First-principles data

AuKC<sub>2</sub> (P4<sub>2</sub>/mmc)
functional: optB88-vdW
remark: without LO-TO splitting
highest phonon wavenumber at q = 0 (without LO–TO splitting): 2010 1/cm
experiment: AuKC2 (P4/mmm): highest zone-centre phonon 1997 cm⁻¹ (powder, Raman)

zinc-blende GaN (F-43m), (110)-plane biaxial strain: +2.4%
functional: DFT-PBEsol
remark: without LO-TO splitting
highest phonon wavenumber at q = 0 (without LO–TO splitting): 517 1/cm
experiment: unstrained GaN (F-43m): highest zone-centre phonon 552 cm⁻¹